When undoped NaRhO2 (R-3m) is measured, the band gap is 1.8 eV (298 K, UV-vis diffuse reflectance). With rSCAN, we obtain for Ca substituting for Na in O3-NaRhO2 in R-3m (25% Ca) a calculated largest energy gap near the Fermi level of 1.554 eV and a calculated energy gap between occupied and unoccupied states of 0.000 eV.